When monoclinic KYGeS4 (space group P2_1) is calculated with r²SCAN, the powder SHG coefficient is 4.08 pm/V, the d_max for E(2ω) ∥ E(ω) is 9.66 pm/V and the nonlinear optical Miller delta δ_M is 0.092 pm/V.
When NiAs-type platinum monobismuthide (space group P6_3/mmc) is calculated with r²SCAN, the Eliashberg coupling constant λ is 0.52, the relative contribution of the three lowest phonon branches to λ is 47 %, the SC transition temperature (Tc) is 0.74 K, the anisotropic superconducting transition temperature is 0.84 K, the critical temperature T_c estimated with McMillan's equation is 0.84 K and the Allen–Dynes T_c is 0.85 K. Measurements on it find an electron–phonon coupling constant of 0.526 (by McMillan's formula from the critical temperature, on a single crystal) and a superconducting temperature of 1.21 K (B8_1).
We ran r²SCAN on monoclinic Na2Gd2MgSi4O12F2 (space group P2_1/c) and found that its square root of the a-axis mean-square displacement of O at 298 K is 0.086 Å, its rms displacement of O along the b axis at 298 K is 0.090 Å, its √⟨u_c²⟩ of O at 298 K is 0.090 Å, its square root of the a-axis mean-square displacement of F at 298 K is 0.082 Å, its rms displacement of F along the b axis at 298 K is 0.093 Å and its √⟨u_c²⟩ of F at 298 K is 0.088 Å.
When orthorhombic copper(I) oxide (Cu2O) (space group Cmcm) is calculated with r2SCAN+SOC (remark: The undoped crystal's own electrons and holes change the coefficient by 10 μV/K or more up to 10¹⁸ per cm³ at 600 K and up to 10¹⁹ at 900 K, and the second set's often at heavier doping and lower temperature too. Those values, of which some even have their sign reversed, hang on the gap, and on giving electrons and holes the same relaxation time. r2SCAN usually makes a gap too narrow. HSE06 gives these bands a gap of 1.89 eV), the intrinsic thermopower at 600 K with a scattering rate proportional to the density of states is -521 uV/K and the intrinsic thermopower at 900 K with a scattering rate proportional to the density of states is -401 uV/K.